Computed values

* Y$_{4}$ZnPTe$_{2}$ (space group P2/m): r2SCAN+rVV10 ΔH$_{f}$ -1.34 eV per atom
* Sm5Ga3 (space group P4/ncc): r2SCAN ΔH$_{f}$ -0.56 eV per atom
* CeSm$_{3}$N$_{4}$ (space group Cmmm): r2SCAN ΔH$_{f}$ -1.74 eV per atom
* LiPb2CeSe4 (space group P2/m): r2SCAN+rVV10 ΔH$_{f}$ -1.25 eV per atom
* zircon ErVO$_{4}$: r2SCAN0 ΔH$_{f}$ -3.34 eV per atom
* WO$_{2}$ (space group I4$_{1}$md): r2SCAN ΔH$_{f}$ -2.07 eV per atom [measured: WO2 (P21/c): formation enthalpy = -570 kJ/mol (298 K)]
* Sr$_{4}$AsS$_{2}$ (space group Cmcm): r2SCAN+rVV10 ΔH$_{f}$ -1.84 eV per atom
* orthorhombic ZnSb: vdW-DF-cx ΔH$_{f}$ 0.00 eV per atom [measured: formation enthalpy = -15.8 kJ/mol (at 298 K, by drop solution calorimetry)]
* BSb (space group F-43m): MS2 ΔH$_{f}$ 0.32 eV per atom
* Pu$_{2}$N$_{2}$F$_{7}$ (space group Cmmm): r2SCAN+rVV10 ΔH$_{f}$ -3.19 eV per atom
* InI (space group Cmcm): MS2 ΔH$_{f}$ -0.37 eV per atom [measured: formation enthalpy = -27.8 kcal/mol, or -0.603 eV/atom (298 K)]
* Sr$_{6}$PtAs$_{2}$N (space group P2$_{1}$/c): r2SCAN+rVV10 ΔH$_{f}$ -1.02 eV per atom
* Cs$_{9}$GaO$_{4}$ (space group I4/mcm): r2SCAN+rVV10 ΔH$_{f}$ -1.20 eV per atom
* half-Heusler HfPtSn: PBE0 ΔH$_{f}$ -1.18 eV per atom
* C14 TiMn$_{2}$: r2SCAN0 ΔH$_{f}$ 0.08 eV per atom [measured: formation enthalpy = -87 kJ/mol (at 298 K, by drop calorimetry)]
* Rh2VSn (space group I4/mmm): r2SCAN0 ΔH$_{f}$ -0.93 eV per atom